When ErAuCu4 (F-43m) (-1.2% biaxial strain in the (001) plane) is calculated with HSE06, the calculated band gap is 0.00 eV.

We ran vdW-DF2 on Sn3CdSSe3 (R3m) (remark: doubtful: the cell's symmetry or starting geometry may have kept it from a lower structure) and found that its calculated band gap is 0.74 eV.

We ran evGW@r2SCAN on LiNbO3-type zinc metastannate (R3c, #161) and found that its calculated band gap is 3.87 eV. As measured, it has a band gap of 3.4 eV.

We ran LDA on Hg<sub>2</sub>Zn<sub>3</sub>Se<sub>2</sub>Te<sub>3</sub> (R3m, #160) and found that its calculated band gap is 0.00 eV.

We ran HSE06 on AuIrTe<sub>2</sub> (R-3m, #166) and found that its calculated band gap is 0.80 eV.

We ran HSEsol on α-SnO (P4/nmm) (-3% uniaxial strain along [110]) and found that its calculated band gap is 0.00 eV. Experiment gives unstrained SnO (P4/nmm) a band gap of 0.7 eV (indirect, approximate).

When hexagonal lithium peroxide (+2% biaxial strain in the (11-20) plane, other dimensions held) is calculated with WC, the calculated band gap is 2.03 eV. In experiments on unstrained LiO (P63/mmc), the optical gap is 3.0 eV (powder, 295 K, UV/Vis diffuse reflectance).

When Sn4SiGe5 (Imm2) (-2% biaxial strain in the (010) plane) is calculated with LDA, the calculated band gap is 0.00 eV.

When Zr<sub>2</sub>TaNbO<sub>8</sub>F<sub>2</sub> (P2, #3) (+2.25% biaxial strain in the (001) plane) is calculated with DD-RSH-CAM, the calculated band gap is 6.25 eV.

We ran HSEsol on Ge3SnTe4 (R-3m) and found that its calculated band gap is 0.36 eV.

We ran r2SCAN0 on Mg2STe (I-42d) and found that its calculated band gap is 4.41 eV.

When CdZn<sub>3</sub>Se<sub>2</sub>Te<sub>2</sub> (R3m, #160) (+0.75% uniaxial strain along [11-20]) is calculated with r2SCAN, the calculated band gap is 0.44 eV.

We ran r2SCAN on ZnS (P3m1) (-1.5% biaxial strain in the (10-10) plane, other dimensions held) and found that its calculated band gap is 2.86 eV. In the lab, unstrained ZnS (phase not stated) shows a band gap of 3.6 eV (bulk).

When K<sub>2</sub>Po (potassium polonide) (I4/mmm, #139) is calculated with HSE06, the calculated band gap is 2.32 eV.

When Lu2AgSn (Fm-3m) is calculated with HSE06, the calculated band gap is 0.00 eV.

We ran PBEsol+DMFT on CaCo<sub>2</sub>Si<sub>2</sub> (I4/mmm, #139) (-1.2% biaxial strain in the (001) plane) and found that its calculated band gap is 0.00 eV.

We ran HSE06 on Al4 Ga1 In1 P6 (P3m1) ((0001)-plane biaxial strain: -3%) and found that its calculated band gap is 1.36 eV.

When BaSrNb2O6 (Fm-3m) (at 7.5 GPa) is calculated with r2SCAN+SOC, the calculated band gap is 0.00 eV.

When MgHgZn2Te4 (I-42m) is calculated with B1WC, the calculated band gap is 1.72 eV.

We ran HSE06 on MgZnPbSnS<sub>4</sub> (P2/m, #10) (-1.2% uniaxial strain along [010]) and found that its calculated band gap is 0.39 eV.

When La3CoSn (Pm-3m) is calculated with PBEsol+DMFT, the calculated band gap is 0.00 eV.

When MnNi<sub>2</sub> (Fd-3m, #227) is calculated with PBEsol (remark: not the ground state), the calculated band gap is 0.00 eV.

We ran TASK on Cd<sub>6</sub>Se<sub>2</sub>Te<sub>3</sub>S (C2, #5) and found that its calculated band gap is 0.00 eV.

When NaCaAlH<sub>6</sub> (F-43m, #216) (on the lattice of NaSrAlH6) is calculated with r2SCAN, the calculated band gap is 2.73 eV.

We ran MGGAC on GaAl<sub>3</sub>BAs<sub>5</sub> (R3m, #160) and found that its calculated band gap is 1.13 eV.

When stannite CuZn2InS4 (I-42m) (+2.4% uniaxial strain along [110]) is calculated with r2SCANh, the calculated band gap is 1.86 eV.

We ran MS-PBEl on Ti<sub>2</sub>PdNiZn<sub>2</sub>In<sub>2</sub> (P-4m2, #115) and found that its calculated band gap is 0.00 eV.

We ran HSE06 on Ba<sub>3</sub>CaSe<sub>4</sub> (P4/mmm, #123) and found that its calculated band gap is 2.77 eV.

When HgMg<sub>3</sub>Se<sub>3</sub>Te (P3m1, #156) (+2.4% biaxial strain in the (11-20) plane) is calculated with vdW-DF-cx, the calculated band gap is 0.27 eV.

When IrPt<sub>4</sub> (I4/m, #87) (+2% uniaxial strain along [110], other dimensions held) is calculated with MS-PBEl, the calculated band gap is 0.00 eV.

When Li<sub>2</sub>AgF<sub>3</sub> (Immm, #71) is calculated with DD-r2SCANH, the calculated band gap is 6.00 eV.

We ran HSE06 on ZnHfN<sub>2</sub> (P3m1, #156) (at 20 GPa) and found that its calculated band gap is 3.43 eV.